Calculated properties

LaAc3 [Pm-3m] by DFT-r2SCAN → density of states within about 0.4 eV of the Fermi level 1.611 states/eV per atom, energy of mixing from Ac and La in the Fm-3m structure 8.882 meV/atom
PdAu [P-6m2], (11-20) surface, 7.0 Å film by DFT-PBEsol → density of states within about 0.2 eV of the Fermi level 0.917 states/eV per atom
Mg5CdO6 [C2/m], neutral O vacancy (next to 2 Cd and 4 Mg), 24-atom cell, from the pure elements by MACE-MPA-0 (machine-learned potential) → formation energy 4.92 eV
trigonal SiH [#164], two-dimensional crystal, 1 layer by DFT (LDA) → formation energy 0.03 eV/atom
SnS₂ (stannic sulfide), two-dimensional crystal by DFT-r2SCAN → electron affinity 5.25 eV
hexagonal CoAg(112̄0) slab [#187], 8.0 Å film by DFT-PBEsol → mean distance to the nearest neighbour 2.436 Å, distance between the film's outermost nuclei 7.099 Å, shortest distance between two atoms 2.216 Å
CdMnCl4 [P2/m], sheet, 1 layer by rev-vdW-DF2 → net magnetic moment 0.83 μB/atom
CdSb4 [P21/c], (001) surface, 4.5 Å film by DFT-PBE → theoretical band gap 0.50 eV
rhombohedral ScSbSe₂Te [#160], two-dimensional crystal, 1 layer by PBE+D3(BJ) (remark: doubtful) → ionization energy 4.60 eV
alpha-tungsten diphosphide(100) slab, 7.4 Å film by rev-vdW-DF2 → density of states within about 0.2 eV of the Fermi level 0.557 states/eV per atom
trigonal CSi₅ [#156] by DFT (LDA) (remark: doubtful) → density of states within about 0.4 eV of the Fermi level 0.112 states/eV per atom
orthorhombic BiSeCl (bismuth selenide chloride) [#62], (001)-oriented surface, 11.7 Å film by HSE06@PBE → ionization energy 6.51 eV
orthorhombic NbMo₃S₈ [#25] by GFN1-xTB (tight binding) → density of states within about 0.4 eV of the Fermi level 0.310 states/eV per atom
Sc2YInAl2N6 [P1], C substituting for N (site 2 of 6), 8.33% C by DFT-PBE → lattice constant a 5.150 Å, lattice constant b 6.071 Å, lattice constant c 6.124 Å, mean distance from the doped site to its 4 nearest neighbours 2.162 Å, change in volume per atom 0.761 %
rhombohedral Zn₃Al₂S₆ [#146], As on the S site (site 3 of 4), 1 in 18 by PBE0@PBE (remark: doubtful) → theoretical widest gap near the Fermi level 2.361 eV
6R-calcium disilicide [#166], Al on the Si site (site 2 of 2), 1 in 16 by DFT-PBEsol → density of states within about 0.4 eV of the Fermi level 0.232 states/eV per atom
4H-germanium(0001) slab, 6.7 Å film, hydrogen-capped by DFT-HSE06 → ionization energy 5.01 eV
monoclinic MgCdCl₄ [#12], two-dimensional crystal, 2 layers by DFT-HSE06 → electron affinity 3.28 eV
monoclinic In₄Se₃S [#8] by MACE-MPA-0+D3(BJ) (machine-learned potential) → volume 29.4 Å³/atom
orthorhombic Ga₂AlPAs₂ [#44] by DFT-PBEsol → volume 21.9 Å³/atom
hexagonal W₂MoN₃ [#187], Sb on the W site, 1 in 8 by DFT-r2SCAN → mean distance from the doped site to its 6 nearest neighbours 2.599 Å, change in volume per atom 8.779 %
cuprite (red copper oxide), (111)-oriented surface, 7.3 Å film by revPBE → ionization energy 4.62 eV; vs experiment: ionisation energy 5.78 eV ((111) face, 90 K, 6 eV laser photoemission)
rhombohedral TiGaCl₆ [#146], two-dimensional crystal, 1 layer by DFT-PBEsol → net magnetic moment 0.12 μB/atom
HfSeTe [P3m1] by DFT-PBE (remark: doubtful: it includes the strain energy of another functional's geometry) → formation energy -1.17 eV/atom